rhombohedral Co1 F6 W1 (R-3), in the MnWF6 lattice; PBEsol; net moment 0.1 μB/atom
trigonal Cd2 Hg3 S8 Zn3 (P3m1); Stillinger-Weber (force field); shear modulus (Hill average) 32.11 GPa; Young's modulus (Hill average) 84.93 GPa; elastic constant C11 127.6 GPa; elastic constant C12 57.30 GPa; elastic constant C13 54.50 GPa; elastic constant C33 130.3 GPa
trigonal Ag2 Al3 Cu1 (P3m1); r2SCAN; lattice constant a 2.873 Å; lattice constant c 13.01 Å; density 6.434 g/cm³; mean distance to the nearest neighbour 2.662 Å
tetragonal Li3 O4 U1 (I4/mmm), +1% axial strain in the [100] direction; HISS; calculated band gap 5.2 eV
cubic O2 Po1 (Fm-3m), (001)-plane biaxial strain: +2%; SOGGA; volume 14 Å³/atom; vs observed: unstrained O2 Po1 (Fm-3m): volume = 14.93 Å³/atom (diffraction)
triclinic Ag1 Au1 N4 Te2 (P-1); HSE06+D3(BJ); energy of formation 0.1 eV/atom
tetragonal Hf2 Sb1 Ti1 (P4/mmm); rVV10; energy of formation -0.2 eV/atom
rhombohedral Al1 Pt1 Sr2 (R3m), +2% strain along [11-20], no Poisson relaxation; MACE-MPA-0 (machine-learned potential); energy relative to the unstrained cell 1.945 meV/atom; uniaxial stress, positive in tension 0.909 GPa